How well do first-principles methods describe CsAl3P6O20 (Aea2)?

Volume: calculated: r2SCAN 13.66 Å³/atom | experiment: 13.50 Å³/atom (diffraction)